Simulation summary

| Crystal | Space group | Functional | Result | experiment |
|---|---|---|---|---|
| delafossite ScAgO2 | - | DFT-PBEsol | ρ_calc 5.652 g cm⁻³; avg. NN distance rNN 2.064 Å; a 3.196 Å; lattice constant c 18.42 Å; average distance from the Sc site to its 6 nearest neighbors 2.108 Å | a = 3.211, c = 18.538 Å (3-layer polytype, powder) |
| HfV3Si4 | Pm, No. 6 | DFT-PBEsol | ρ_calc 6.585 g cm⁻³; avg. NN distance rNN 2.453 Å; a 4.891 Å; b-axis length 3.677 Å; lattice constant c 6.223 Å; interaxial angle β in the conventional cell 91.46 ° | - |
| ZrNbGe2 | Immm, No. 71 | DFT-PBEsol | ρ_calc 7.809 g cm⁻³; avg. NN distance rNN 2.676 Å; a 3.772 Å; b-axis length 4.859 Å; lattice constant c 7.644 Å; average distance from the Nb site to its 10 nearest neighbors 2.918 Å | - |
| Ge2Sn2S3Se | Pm, No. 6 | DFT-PBEsol | ρ_calc 5.253 g cm⁻³; avg. NN distance rNN 2.660 Å; a 6.876 Å; b-axis length 3.934 Å; lattice constant c 6.891 Å; interaxial angle β in the conventional cell 108.9 ° | - |